{"compound": "HgZnSe2", "space_group": "R3m", "method": "PET-OMAD-S (machine-learned potential)", "elastic constant C44 [GPa]": 18.00, "Poisson's ratio (Hill average)": 0.340, "longitudinal speed of sound in a polycrystal [km/s]": 3.423, "transverse speed of sound in a polycrystal [km/s]": 1.686, "elastic Debye temperature [K]": 191.6}
{"compound": "rhombohedral NaScS2", "space_group": "R-3m", "method": "PET-OMAD-S (machine-learned potential)", "elastic constant C44 [GPa]": 31.01, "Poisson's ratio (Hill average)": 0.230, "longitudinal speed of sound in a polycrystal [km/s]": 5.990, "transverse speed of sound in a polycrystal [km/s]": 3.546, "elastic Debye temperature [K]": 433.3}
{"compound": "HgAl2S4", "space_group": "I-4", "method": "PBEsol", "elastic constant C44 [GPa]": 32.58, "highest zone-centre vibration of the computed cell [cm⁻¹]": 450.2, "Poisson's ratio (Hill average)": 0.268, "longitudinal speed of sound in a polycrystal [km/s]": 4.155, "transverse speed of sound in a polycrystal [km/s]": 2.341, "elastic Debye temperature [K]": 276.2}
{"compound": "trigonal TaNbC", "space_group": "P3m1", "method": "PET-OMAD-S (machine-learned potential)", "elastic constant C44 [GPa]": 65.85, "Poisson's ratio (Hill average)": 0.314, "longitudinal speed of sound in a polycrystal [km/s]": 5.337, "transverse speed of sound in a polycrystal [km/s]": 2.779, "elastic Debye temperature [K]": 386.8}
{"compound": "hcp yttrium", "space_group": "P6_3/mmc", "system": "at p = 1 GPa", "experiment": "Y (P63/mmc) at ambient pressure: Poisson's ratio = 0.243 (polycrystal, 295 K), longitudinal speed of sound = 4.38 km/s, transverse speed of sound = 2.38 km/s (293 K), Debye temperature = 268 K (calorimetric, low-temperature specific heat); Y (hcp, P63/mmc) at ambient pressure: C44 = 24.3 GPa (300 K)", "method": "PET-OMAD-S (machine-learned potential)", "elastic constant C44 [GPa]": 21.56, "Poisson's ratio (Hill average)": 0.263, "longitudinal speed of sound in a polycrystal [km/s]": 3.728, "transverse speed of sound in a polycrystal [km/s]": 2.115, "elastic Debye temperature [K]": 224.1}
{"compound": "rhombohedral K4CdSb2", "space_group": "R-3m", "method": "PET-MAD-S 1.6 (machine-learned potential)", "elastic constant C44 [GPa]": 2.14, "Poisson's ratio (Hill average)": 0.320, "longitudinal speed of sound in a polycrystal [km/s]": 2.697, "transverse speed of sound in a polycrystal [km/s]": 1.389, "elastic Debye temperature [K]": 130.2}
{"compound": "cubic YCdPb", "space_group": "F-43m", "method": "PBEsol", "elastic constant C44 [GPa]": 7.77, "Poisson's ratio (Hill average)": 0.435, "longitudinal speed of sound in a polycrystal [km/s]": 2.735, "transverse speed of sound in a polycrystal [km/s]": 0.927, "elastic Debye temperature [K]": 103.5}
{"compound": "hexagonal LuCdGe", "space_group": "P6_3mc", "method": "MACE-MPA-0 (machine-learned potential)", "remark": "doubtful: it relaxed to a cell whose proportions differ from the given one's by over 8%", "elastic constant C44 [GPa]": 39.18, "Poisson's ratio (Hill average)": 0.308, "longitudinal speed of sound in a polycrystal [km/s]": 3.283, "transverse speed of sound in a polycrystal [km/s]": 1.728, "elastic Debye temperature [K]": 205.9}
{"compound": "defect chalcopyrite CdIn2Se4", "space_group": "I-4", "method": "PET-OMAD-S (machine-learned potential)", "elastic constant C44 [GPa]": 23.17, "Poisson's ratio (Hill average)": 0.262, "longitudinal speed of sound in a polycrystal [km/s]": 3.001, "transverse speed of sound in a polycrystal [km/s]": 1.704, "elastic Debye temperature [K]": 185.3}
{"compound": "TiSi2C3", "space_group": "I-4m2", "method": "PET-OMat-S (machine-learned potential)", "elastic constant C44 [GPa]": 43.30, "Poisson's ratio (Hill average)": 0.330, "longitudinal speed of sound in a polycrystal [km/s]": 9.054, "transverse speed of sound in a polycrystal [km/s]": 4.558, "elastic Debye temperature [K]": 675.4}
{"compound": "ilmenite sodium antimonate", "space_group": "R-3", "method": "PET-OMAD-S (machine-learned potential)", "elastic constant C44 [GPa]": 19.64, "Poisson's ratio (Hill average)": 0.296, "longitudinal speed of sound in a polycrystal [km/s]": 5.023, "transverse speed of sound in a polycrystal [km/s]": 2.703, "elastic Debye temperature [K]": 379.7}
{"compound": "LiMgRhSn", "space_group": "F-43m", "method": "PBEsol", "elastic constant C44 [GPa]": 75.44, "Poisson's ratio (Hill average)": 0.291, "longitudinal speed of sound in a polycrystal [km/s]": 4.957, "transverse speed of sound in a polycrystal [km/s]": 2.692, "elastic Debye temperature [K]": 355.1}
{"compound": "trigonal SrCd2As2", "space_group": "P-3m1", "method": "PET-OMAD-S (machine-learned potential)", "elastic constant C44 [GPa]": 25.14, "Poisson's ratio (Hill average)": 0.267, "longitudinal speed of sound in a polycrystal [km/s]": 3.820, "transverse speed of sound in a polycrystal [km/s]": 2.154, "elastic Debye temperature [K]": 243.9}
{"compound": "InBN2", "space_group": "P-4m2", "method": "SevenNet-0 (machine-learned potential)", "elastic constant C44 [GPa]": 39.94, "Poisson's ratio (Hill average)": 0.348, "longitudinal speed of sound in a polycrystal [km/s]": 6.346, "transverse speed of sound in a polycrystal [km/s]": 3.065, "elastic Debye temperature [K]": 471.0}
{"compound": "cubic Li2PdGa", "space_group": "F-43m", "method": "PBEsol", "elastic constant C44 [GPa]": 57.52, "Poisson's ratio (Hill average)": 0.319}
{"compound": "CdSc2Se4", "space_group": "I-4", "method": "PET-OMAD-S (machine-learned potential)", "elastic constant C44 [GPa]": 10.50, "Poisson's ratio (Hill average)": 0.344, "longitudinal speed of sound in a polycrystal [km/s]": 2.764, "transverse speed of sound in a polycrystal [km/s]": 1.349, "elastic Debye temperature [K]": 147.2}